compound & symmetry & system & experiment & theory & remark & result \\
\hline
ZnIr2Ge & Fm-3m & - & - & vdW-DF2 & - & incompressibility 151 GPa \\
HfZr3Ti3Tl & P3m1 & - & - & OFR2 & doubtful: it includes the strain energy of another functional's geometry & heat of formation 0.0 eV atom⁻¹ \\
stannite-type CuMn2InSe4 & - & +1% strain applied along the [110] axis & unstrained CuMn2InSe4 (I-42m): a = 5.811, c = 11.574 Å (powder X-ray diffraction) & HSE & - & unit-cell parameter a 5.896 angstrom; c 11.70 angstrom; D_calc 4.934 g/cc; avg. NN distance r_NN 2.507 angstrom; minimum distance from In to its nearest neighbors 2.603 angstrom; longest In bond length in the first coordination shell 2.606 angstrom \\
CdAl4As2P2S & Pm & - & - & HSE & - & calculated E_g 2.1 eV \\
Gd2Pt4Hg2As3 & I4_1/amd & - & - & PBE+U & - & net spin moment 1.3 μ_B/atom \\
SnTe2 & P6_3mc & -1.5% strain applied along the [0001] axis & - & HSE06+D3(BJ) & - & N(E) within ~0.2 eV of E_F 0.212 states/eV per atom \\
CH3N3O2S & P-1 & - & - & HSE06+D3(BJ) & doubtful: it includes the strain energy of another functional's geometry & heat of formation -0.2 eV atom⁻¹ \\
HfZrPtS6 & P3m1 & - & - & N12 & - & calculated lowest direct bandgap 1.254 eV \\
MgHgS2 & P2_1/m & - & - & r2SCAN+rVV10 & - & Mg-site bond length averaged over the 3 nearest neighbours 2.428 angstrom \\
Nb3WCo2Si4 & C2 & - & - & N12 & - & heat of formation -0.8 eV atom⁻¹ \\
UAuSb2 & P4/nmm & +3% biaxial (001) strain at constant perpendicular cell length & - & r²SCAN & - & N(E) within ~0.4 eV of E_F 0.802 states/eV per atom; largest local magnetic moment (spin contribution) 2.508 μ_B \\
PbSnO3 & R-3 & - & PbSnO3 (Fd-3m): band gap 2.8 eV (powder, UV-vis diffuse reflectance) & evGW0@r2SCAN & - & calculated lowest direct bandgap 4.573 eV \\